DFT results

AlGaNbTi (No. 47) / PBEsol / transverse wave speed cT in a polycrystalline solid 3.225 km/s / Debye temperature (elastic) 428.4 K
Cs3FO4Te (No. 215) / rMS-RPBEl / me* 0.96 m₀
CsLiMgO2 (C2/m) / MACE-MPA-0 (machine-learned potential) / volume 16 Å³ per atom
VCu3 (Pm-3m), on the lattice of VIr3 / PBEsol+DMFT / maximum PM-phase persistent d-shell moment 3.174 μB / largest instantaneous d-shell magnetic moment 3.386 μB
Al5As4P (No. 160) / PET-OMAD-S+D3(BJ) (machine-learned potential) / B0 76 GPa
AlGa3N2P2 (No. 6) / MACE-MPA-0 (machine-learned potential) / E_f -0.4 eV atom⁻¹
BaS2 (No. 140), +1% (001) biaxial strain / PBEsol / strain energy per atom 1.411 meV per atom / average of the two in-plane principal stresses (tension taken as positive) 0.897 GPa
LiPSr (No. 129) / PET-OMat-S (machine-learned potential) / arithmetic mean of the Voigt and Reuss shear moduli 32.22 GPa / E_VRH 77.71 GPa / c11 95.96 GPa / c12 15.21 GPa / c13 28.92 GPa / c33 61.86 GPa
Al2As3Ga (No. 156) / HSE06 / calculated direct band gap 2.029 eV
AlGa4P4Sb (No. 44), -1% (001) biaxial strain / HSE06 / unit-cell parameter a 3.916 Å / cell parameter along the b axis 19.63 Å / lattice constant c 5.642 Å / ρ_calc 4.223 g/cc / avg. NN distance rNN 2.384 Å / minimum first-shell coordination distance d_min of P 2.355 Å
Be3HgS3Se (No. 160), +2% [11-20] uniaxial strain / PBEsol / volume 17 Å³ per atom
PbSe2 (No. 140), at p = 0.5 GPa / HSE12s / volume 27 Å³ per atom
stannite Ag2CoS4Sn, +1.6% (100) biaxial strain / HISS / calculated band gap 2.2 eV
CdF6Si (No. 148), +2% biaxial (10-10) strain at constant perpendicular cell length / HSE06 / avg. NN distance rNN 1.760 Å / minimum first-shell coordination distance d_min of F 1.692 Å / distance from F to its farthest first-shell neighbor 1.694 Å
Cl2IRb (No. 194) / HSE06+BSE / EB of the lowest-lying direct exciton 2.796 eV
Al5CoLa (No. 123), at p = 3 GPa / HSE06 (remark: without LO-TO splitting) / ω_max(Γ) 401 cm^-1
InLaO3 (No. 194), -1% [11-20] uniaxial strain / vdW-DF3-opt1 / calculated band gap 2.2 eV
CoSiTa (No. 63) / HSE06 / calculated band gap 0.0 eV
CaLa2Zn3 (No. 123) / r2SCAN+SOC / DOS within ~0.2 eV of EF 0.757 states/eV per atom
Ga5P3Sb2 (No. 119), fixed Al5P3Sb2 cell / r2SCAN / calculated band gap 0.6 eV
Nb5Sn2V (No. 115) / r2SCAN / volume 18 Å³ per atom
AuNbTi2 (No. 123) / WC / DOS within ~0.2 eV of EF 1.115 states/eV per atom / ⟨vF⟩ 3.150 10⁵ m/s
FeGaIrSc (No. 216) / MACE-MPA-0 (machine-learned potential) / lowest q = 0 optical phonon frequency ν_opt (minus sign if imaginary) 137.7 cm^-1
Cu3Au-type Ir3Zr / PBEsol / volume 15 Å³ per atom [experimental value: volume = 15.29 Å³/atom (diffraction)]